crystal; space group; case; experimental value; theory; remark; volume [Å³/atom]
In2AlSb3; Cm; -; -; optPBE-vdW; -; 27.5
Hf3TaN; Pm-3m; -; -; PET-OMAD-S (machine-learned potential); -; 17.1
AuAg; P-6m2; -; -; LDA; -; 16.5
MoF3; R-3c; -; volume 14.10 Å³/atom (diffraction); HSE; not the ground state; 14.8
Mg2TaPt3; P4/mmm; -; -; r²SCAN; -; 15.7
InSb3SeTe5; Pm; -; -; r2SCAN+D4+SOC; -; 31.9
Ge2BiSbTe5; Cm; -; -; rev-vdW-DF2; -; 33.1
RbKCaH4; I4mm; -; -; SevenNet-l3i5 (machine-learned potential); -; 20.8
Ba3Lu2S6; I4/mmm; -; -; vdW-DF2; -; 31.1
YSc2InN; P4/mmm; -0.75% uniaxial strain along [110]; -; MS-B86bl; -; 19.5
SnGeHfO6; P312; -; -; SOGGA11; -; 11.4
MgCdSi2As4; I-4; -; -; GGA-PBEsol; -; 23.5